Computed values

4H-SiC (space group P63mc, no. 186), at a pressure of 15 GPa by DFT-PBEsol (remark: without LO-TO splitting) → highest optical phonon frequency at Γ 966 1/cm [observed: SiC (3-layer polytype, F-43m) at ambient pressure: highest zone-centre phonon = 795 cm⁻¹ (Raman)]
Zn2Cd2SeS3 (space group P1) by DFT-HSE06 (remark: without LO-TO splitting) → highest optical phonon frequency at Γ 327 1/cm
HfWPt4 (space group Pmmm, no. 47) by DFT-r2SCAN (remark: without LO-TO splitting) → highest optical phonon frequency at Γ 180 1/cm
CsKPdC2 (space group P3m1, no. 156) by DFT-PBEsol (remark: without LO-TO splitting) → highest optical phonon frequency at Γ 1825 1/cm